- rock-salt ytterbium phosphide: vdW-DF2 isotropic shear modulus 35.2 GPa, isotropic Young's modulus 88.2 GPa, isotropic Poisson ratio ν 0.254, single-crystal elastic constant C11 137 GPa, single-crystal elastic constant C12 21.2 GPa, single-crystal elastic constant C13 21.2 GPa [expt.: C11 270.3 GPa (NaCl structure, single crystal, Brillouin scattering), C12 150.4 GPa (NaCl structure, single crystal, Brillouin scattering)]
- YIG (YIG): GGA-PBE isotropic shear modulus 65.5 GPa, isotropic Young's modulus 171 GPa, isotropic Poisson ratio ν 0.304, single-crystal elastic constant C11 232 GPa, single-crystal elastic constant C12 103 GPa, single-crystal elastic constant C13 103 GPa [expt.: shear modulus 78 GPa, Young's modulus 206 GPa, Poisson's ratio 0.295 (garnet, 298 K, Hill average of single-crystal stiffnesses), C11 268 GPa (garnet, 298 K), C12 107.7 GPa (garnet, single crystal, 298 K)]
- cubanite (CuFe<sub>2</sub>S<sub>3</sub>) (space group Pnma, #62): HSE06+D3 (remark: D3 may have made this false) isotropic shear modulus 22.5 GPa, isotropic Young's modulus 61.0 GPa, isotropic Poisson ratio ν 0.354, single-crystal elastic constant C11 103 GPa, single-crystal elastic constant C12 47.1 GPa, single-crystal elastic constant C13 49.5 GPa
- rutile (titanium dioxide): revTPSS isotropic shear modulus 108 GPa, isotropic Young's modulus 279 GPa, isotropic Poisson ratio ν 0.289, single-crystal elastic constant C11 267 GPa, single-crystal elastic constant C12 191 GPa, single-crystal elastic constant C13 157 GPa [expt.: shear modulus 111.5 GPa (polycrystal, 298 K, density 4250 kg/m3, read from graph), Young's modulus 283 GPa (rutile, ceramic), Poisson's ratio 0.28 (296 K, purity 99.6%, sample density 4.01 g/cm3), C11 271.4 GPa (rutile, single crystal, 298 K, adiabatic), C12 176 GPa (rutile, single crystal, 293 K), C13 149 GPa (rutile, single crystal, 293 K)]
- δ-aluminum oxyhydroxide (space group Pmn2<sub>1</sub>, #31): SCAN isotropic shear modulus 153 GPa, isotropic Young's modulus 358 GPa, isotropic Poisson ratio ν 0.172, single-crystal elastic constant C11 447 GPa, single-crystal elastic constant C12 77.4 GPa, single-crystal elastic constant C13 106 GPa [expt.: shear modulus 145.2 GPa (single crystal, Brillouin scattering)]
- CuSiO<sub>3</sub>·H<sub>2</sub>O dioptase: r²SCAN+U isotropic shear modulus 44.2 GPa, isotropic Young's modulus 115 GPa, isotropic Poisson ratio ν 0.305, single-crystal elastic constant C11 159 GPa, single-crystal elastic constant C12 73.4 GPa, single-crystal elastic constant C13 61.6 GPa
- indium antimonide-I: rev-vdW-DF2 isotropic shear modulus 19.2 GPa, isotropic Young's modulus 49.5 GPa, isotropic Poisson ratio ν 0.286, single-crystal elastic constant C11 55.5 GPa, single-crystal elastic constant C12 30.2 GPa, single-crystal elastic constant C13 30.2 GPa [expt.: shear modulus 22.1 GPa (isotropic average of measured elastic constants), Young's modulus 61.9 GPa (zincblende, isotropic polycrystal average), Poisson's ratio 0.27 (sphalerite), C11 66.7 GPa (cubic, single crystal), C12 37.88 GPa (zincblende, extrapolated to 0 K from 4.2 K, at 10 MHz, ultrasound)]
- L12 ZrRh<sub>3</sub> (space group Pm-3m, #221): revPBE isotropic shear modulus 108 GPa, isotropic Young's modulus 275 GPa, isotropic Poisson ratio ν 0.273, single-crystal elastic constant C11 304 GPa, single-crystal elastic constant C12 151 GPa, single-crystal elastic constant C13 151 GPa
- chromium gallium carbide (Cr<sub>2</sub>GaC) (space group P6<sub>3</sub>/mmc, #194): AM05 isotropic shear modulus 134 GPa, isotropic Young's modulus 330 GPa, isotropic Poisson ratio ν 0.231, single-crystal elastic constant C11 361 GPa, single-crystal elastic constant C12 91.2 GPa, single-crystal elastic constant C13 142 GPa
- R-phase bismuth ferrite: GGA-PBE isotropic shear modulus 27.3 GPa, isotropic Young's modulus 74.5 GPa, isotropic Poisson ratio ν 0.368, single-crystal elastic constant C11 193 GPa, single-crystal elastic constant C12 109 GPa, single-crystal elastic constant C13 41.7 GPa [expt.: C11 215 GPa (by acoustic pump-probe spectroscopy, on a single crystal)]
- rock-salt cesium hydride (space group Fm-3m, #225): RPBE isotropic shear modulus 5.78 GPa, isotropic Young's modulus 13.8 GPa, isotropic Poisson ratio ν 0.190, single-crystal elastic constant C11 14.9 GPa, single-crystal elastic constant C12 3.6 GPa, single-crystal elastic constant C13 3.6 GPa
- cubic potassium manganese fluoride: r²SCANh isotropic shear modulus 32.5 GPa, isotropic Young's modulus 84.8 GPa, isotropic Poisson ratio ν 0.306, single-crystal elastic constant C11 134 GPa, single-crystal elastic constant C12 42.5 GPa, single-crystal elastic constant C13 42.5 GPa [expt.: shear modulus 30.96 GPa (perovskite, single crystal, 298 K, Hill average of single-crystal constants, ultrasonic pulse), Poisson's ratio 0.294 (cubic perovskite, 298 K, Hill average of single-crystal elastic constants, ultrasonic pulse), C11 114.6 GPa (perovskite, single crystal, 298 K, Brillouin light scattering), C12 40.5 GPa (perovskite, single crystal, 298 K, Brillouin light scattering)]
- sanmartinite (zinc tungstate): r²SCAN+rVV10 isotropic shear modulus 59.9 GPa, isotropic Young's modulus 161 GPa, isotropic Poisson ratio ν 0.341, single-crystal elastic constant C11 250 GPa, single-crystal elastic constant C12 122 GPa, single-crystal elastic constant C13 130 GPa
- chalcopyrite copper gallium telluride: PBE+D3 isotropic shear modulus 25.5 GPa, isotropic Young's modulus 66.3 GPa, isotropic Poisson ratio ν 0.298, single-crystal elastic constant C11 76.4 GPa, single-crystal elastic constant C12 44.3 GPa, single-crystal elastic constant C13 43.9 GPa [expt.: Young's modulus 60.4 GPa (chalcopyrite, ultrasound)]
- cuprous chromite (CuCrO<sub>2</sub>) (space group R-3m, #166): HSE06 isotropic shear modulus 61.1 GPa, isotropic Young's modulus 164 GPa, isotropic Poisson ratio ν 0.341, single-crystal elastic constant C11 252 GPa, single-crystal elastic constant C12 79.0 GPa, single-crystal elastic constant C13 125 GPa [expt.: C11 242 GPa (experimental value quoted from Aktas et al.)]
- MnAl2O4 spinel (space group Fd-3m): LAK isotropic shear modulus 90.4 GPa, isotropic Young's modulus 235 GPa, isotropic Poisson ratio ν 0.302, single-crystal elastic constant C11 279 GPa, single-crystal elastic constant C12 159 GPa, single-crystal elastic constant C13 159 GPa [expt.: shear modulus 88.7 GPa (single crystal, Brillouin scattering), C11 271.3 GPa (single crystal, Brillouin scattering), C12 164.8 GPa (single crystal, Brillouin scattering)]
- xenotime terbium phosphate: r²SCAN isotropic shear modulus 64.7 GPa, isotropic Young's modulus 170 GPa, isotropic Poisson ratio ν 0.315, single-crystal elastic constant C11 287 GPa, single-crystal elastic constant C12 30.9 GPa, single-crystal elastic constant C13 102 GPa
- B27 iron monoboride: GGA-PBEsol isotropic shear modulus 145 GPa, isotropic Young's modulus 377 GPa, isotropic Poisson ratio ν 0.302, single-crystal elastic constant C11 401 GPa, single-crystal elastic constant C12 288 GPa, single-crystal elastic constant C13 208 GPa [expt.: Young's modulus 343.23 GPa (293 K), Poisson's ratio 0.15]
- LiCrGe<sub>2</sub>O<sub>6</sub> pyroxene: r²SCAN+rVV10 isotropic shear modulus 64.4 GPa, isotropic Young's modulus 163 GPa, isotropic Poisson ratio ν 0.265, single-crystal elastic constant C11 210 GPa, single-crystal elastic constant C12 89.1 GPa, single-crystal elastic constant C13 75.2 GPa
- B1 strontium telluride: GGA-PBEsol isotropic shear modulus 21.9 GPa, isotropic Young's modulus 54.6 GPa, isotropic Poisson ratio ν 0.246, single-crystal elastic constant C11 86.6 GPa, single-crystal elastic constant C12 10.5 GPa, single-crystal elastic constant C13 10.5 GPa
- beta-silver iodide (space group P6<sub>3</sub>mc, #186): rev-vdW-DF2 isotropic shear modulus 4.42 GPa, isotropic Young's modulus 12.6 GPa, isotropic Poisson ratio ν 0.429, single-crystal elastic constant C11 35.5 GPa, single-crystal elastic constant C12 28.0 GPa, single-crystal elastic constant C13 24.8 GPa [expt.: shear modulus 4.39 GPa (wurtzite, 298 K, Hill average of measured single-crystal constants, ultrasonic pulse), Young's modulus 12 GPa (β), Poisson's ratio 0.4 (β), C11 29.3 GPa (wurtzite, 298 K), C12 21.3 GPa (295 K), C13 19.6 GPa (wurtzite, 298 K)]
- titanium tin carbide MAX phase: r²SCAN isotropic shear modulus 100 GPa, isotropic Young's modulus 245 GPa, isotropic Poisson ratio ν 0.221, single-crystal elastic constant C11 280 GPa, single-crystal elastic constant C12 86.8 GPa, single-crystal elastic constant C13 75.6 GPa [expt.: shear modulus 83.9 GPa, Young's modulus 207.4 GPa, Poisson's ratio 0.24]
- CoPt3 (space group Pm-3m): GGA-PBE isotropic shear modulus 91.2 GPa, isotropic Young's modulus 242 GPa, isotropic Poisson ratio ν 0.326, single-crystal elastic constant C11 322 GPa, single-crystal elastic constant C12 186 GPa, single-crystal elastic constant C13 186 GPa [expt.: C11 297 GPa (L12 ordered (Cu3Au type), single crystal, 300 K, inelastic neutron scattering)]
- NaCl-type calcium telluride: revTPSS isotropic shear modulus 24.9 GPa, isotropic Young's modulus 61.2 GPa, isotropic Poisson ratio ν 0.229, single-crystal elastic constant C11 87.7 GPa, single-crystal elastic constant C12 12.6 GPa, single-crystal elastic constant C13 12.6 GPa
- perovskite KMgF3 (space group Pm-3m): GGA-PBE isotropic shear modulus 42.7 GPa, isotropic Young's modulus 105 GPa, isotropic Poisson ratio ν 0.235, single-crystal elastic constant C11 121 GPa, single-crystal elastic constant C12 38.7 GPa, single-crystal elastic constant C13 38.7 GPa [expt.: shear modulus 48.9 GPa (298 K, ultrasonic pulse superposition), Poisson's ratio 0.233 (perovskite, single crystal, 293 K, Hill average of single-crystal constants, ultrasonic pulse), C11 138.5 GPa (298 K, ultrasonic pulse superposition), C12 43.6 GPa]
- chromium(III) oxychloride (CrOCl) (space group Pmmn, #59): HSEsol isotropic shear modulus 22.3 GPa, isotropic Young's modulus 53.9 GPa, isotropic Poisson ratio ν 0.208, single-crystal elastic constant C11 185 GPa, single-crystal elastic constant C12 28.9 GPa, single-crystal elastic constant C13 1.9 GPa
- Cu6Sn5 (space group C2/c): r²SCAN isotropic shear modulus 42.4 GPa, isotropic Young's modulus 110 GPa, isotropic Poisson ratio ν 0.303, single-crystal elastic constant C11 160 GPa, single-crystal elastic constant C12 63.8 GPa, single-crystal elastic constant C13 60.0 GPa [expt.: shear modulus 32.68 GPa (293 K, from Young's modulus and Poisson's ratio measured in compression), Young's modulus 85.56 GPa (293 K, static compression test), Poisson's ratio 0.31 (ultrasonic pulse-echo)]
- theta-copper dialuminide (space group I4/mcm, #140): optB88-vdW isotropic shear modulus 35.9 GPa, isotropic Young's modulus 95.6 GPa, isotropic Poisson ratio ν 0.331, single-crystal elastic constant C11 169 GPa, single-crystal elastic constant C12 58.0 GPa, single-crystal elastic constant C13 53.0 GPa [expt.: shear modulus 41.4 GPa (4.2 K, ultrasonic pulse-echo), Young's modulus 109.9 GPa (theta phase, 4.2 K, pulse-echo-overlap ultrasound), Poisson's ratio 0.34]
- B2 NiAl (space group Pm-3m): revPBE+D3 isotropic shear modulus 89.2 GPa, isotropic Young's modulus 230 GPa, isotropic Poisson ratio ν 0.288, single-crystal elastic constant C11 238 GPa, single-crystal elastic constant C12 152 GPa, single-crystal elastic constant C13 152 GPa [expt.: shear modulus 71.5 GPa (polycrystal, 295 K), Young's modulus 184 GPa (single crystal, aggregate average of measured single-crystal constants), Poisson's ratio 0.307, C11 212 GPa (B2, single crystal, 298 K), C12 137 GPa]
- nickel orthosilicate spinel: r²SCAN+U isotropic shear modulus 110 GPa, isotropic Young's modulus 283 GPa, isotropic Poisson ratio ν 0.289, single-crystal elastic constant C11 373 GPa, single-crystal elastic constant C12 150 GPa, single-crystal elastic constant C13 150 GPa [expt.: shear modulus 106 GPa (spinel, single crystal, 298 K), C11 366 GPa (spinel, single crystal, 298 K), C12 155 GPa (spinel, single crystal, 298 K); Ni2SiO4 (olivine, Pnma): Poisson's ratio 0.29 (single crystal, 298 K, Hill average of single-crystal constants, Brillouin scattering)]
- zinc-blende InAs (space group F-43m): r²SCAN isotropic shear modulus 28.8 GPa, isotropic Young's modulus 73.9 GPa, isotropic Poisson ratio ν 0.285, single-crystal elastic constant C11 82.3 GPa, single-crystal elastic constant C12 45.0 GPa, single-crystal elastic constant C13 45.0 GPa [expt.: shear modulus 28 GPa, Young's modulus 74 GPa, Poisson's ratio 0.28 (polycrystal), C11 83.29 GPa (zinc blende, 300 K), C12 45.3 GPa (single crystal, 300 K)]
- triclinic CuWO4 (space group P-1): PBE+D3 isotropic shear modulus 50.9 GPa, isotropic Young's modulus 131 GPa, isotropic Poisson ratio ν 0.287, single-crystal elastic constant C11 168 GPa, single-crystal elastic constant C12 99.5 GPa, single-crystal elastic constant C13 94.7 GPa